Within GAM, As substituting for P (site 1 of 2) in ZnP2 (Pna21) (1 in 16) is found to have a calculated largest gap near E_F of 1.668 eV and a calculated occupied-unoccupied gap of 1.668 eV. As measured, undoped ZnP2 (P41212) has a band gap of 2.18 eV (single crystal, 293 K).
Ir at the Ti position (Ir_Ti) in ilmenite-type ZnTiO₃ (R3̄) (12.5% Ir doping) was studied in DFT-r2SCAN, where its calculated largest gap near E_F equals 1.541 eV and its calculated occupied-unoccupied gap equals 0.352 eV. Experiment gives undoped ZnTiO3 (R-3) a band gap of 3.06 eV.
Within DFT-HSE06, Al at the Ga position (Al_Ga) in AgCd₂GaS₂Se₂ (Pm) (on 1 of 4 sublattice sites) is found to have a calculated largest gap near E_F of 0.337 eV and a calculated occupied-unoccupied gap of 0.337 eV.
Within DD-RSH-CAM, a neutral La vacancy (V_La) in Ba₂LaNbO₆ (I4/m) (simulation box of 40 atoms) (remark: doubtful) is found to have a calculated largest gap near E_F of 2.001 eV.